[SevenNet-0 (machine-learned potential)] Zr2AuZn (space group P4/mmm): shear modulus (Hill average) = 17.25 GPa, Young's modulus (Hill average) = 49.28 GPa, elastic constant C11 = 118.3 GPa, elastic constant C12 = 107.5 GPa, elastic constant C13 = 114.7 GPa, elastic constant C33 = 133.7 GPa
[SevenNet-l3i5 (machine-learned potential)] Mn3FeNi2 (space group P4/mmm) (remark: doubtful: it relaxed to a cell whose proportions differ from the given one's by over 8%): bulk modulus = 268 GPa
[r2SCAN+D3(BJ)] antimony selenoiodide (space group P3m1): volume = 33 Å³ per atom [experiment: SbSeI (Pnma): volume 31.15 Å³/atom (diffraction)]
[GGA-PBEsol] Ba2Mg3Ag (space group R-3m): elastic constant C33 = 35.50 GPa, elastic constant C44 = 13.81 GPa, Drude plasma energy (mean over directions) = 3.250 eV, Drude plasma energy (in the basal plane) = 3.109 eV, Drude plasma energy (along c) = 3.515 eV, resistivity times mean free path, ρλ (mean over directions) = 17.47 10⁻¹⁶ Ω m²
[PET-OMAD-S+D3(BJ) (machine-learned potential)] SrCuInSe3 (space group P2_1/m): formation energy = -0.9 eV per atom
[HSE] ZrSn2 (space group Cmcm): computed band gap = 0.0 eV
[r²SCAN] TiIrHgAl (space group F-43m): density = 12.08 g/cm³, mean distance to the nearest neighbour = 2.754 Å, lattice constant a = 6.359 Å, mean distance from the Hg site to its 8 nearest neighbours = 2.754 Å
[rVV10] Ca2SnI6 (space group C2/m): mean electron effective mass = 0.59 electron masses